{"compound": "HfNb2CN2", "space_group": "P3m1, No. 156", "method": "LDA", "mean atomic volume [Å3/atom]": 11.0}
{"compound": "SnSiGe2", "space_group": "P3m1", "system": "at 6 GPa", "method": "GFN1-xTB (tight binding)", "mean atomic volume [Å3/atom]": 23.5}
{"compound": "WSTe", "space_group": "P6_3mc, No. 186", "method": "r2SCAN+D3(BJ)", "mean atomic volume [Å3/atom]": 21.2}
{"compound": "ordered Ga0.5Al0.5As", "space_group": "Pmc2_1, No. 26", "method": "PET-OMat-S (machine-learned potential)", "mean atomic volume [Å3/atom]": 23.7}
{"compound": "KCoSbO4", "space_group": "R-3", "method": "PBE+U", "mean atomic volume [Å3/atom]": 17.3}
{"compound": "Na2LiS3", "space_group": "Amm2", "system": "at 4.5 GPa", "method": "PBE", "mean atomic volume [Å3/atom]": 18.7}
{"compound": "tantalum tungsten carbide Ta4WC5", "space_group": "R-3m, No. 166", "system": "-0.75% biaxial strain parallel to (0001)", "method": "r2SCAN", "mean atomic volume [Å3/atom]": 10.9}
{"compound": "L12 TiPd3", "method": "PBE", "mean atomic volume [Å3/atom]": 15.1, "expt.": "volume 13.94 Å³/atom (diffraction)"}
{"compound": "hafnium nickel germanide Hf3Ni4Ge4", "space_group": "Immm, No. 71", "method": "PBE", "mean atomic volume [Å3/atom]": 15.0}
{"compound": "zinc diselenite (ZnSe2O5)", "space_group": "Pbcn, No. 60", "method": "MACE-MPA-0 (machine-learned potential)", "mean atomic volume [Å3/atom]": 14.2}
{"compound": "ordered Sn0.375Si0.625", "space_group": "Cmm2, No. 35", "method": "SCAN", "mean atomic volume [Å3/atom]": 25.0}
{"compound": "dicalcium silicate (Ca2SiO4)", "space_group": "P2_1/c, No. 14", "method": "PBEsol", "mean atomic volume [Å3/atom]": 13.4, "expt.": "volume 12.32 Å³/atom (diffraction)"}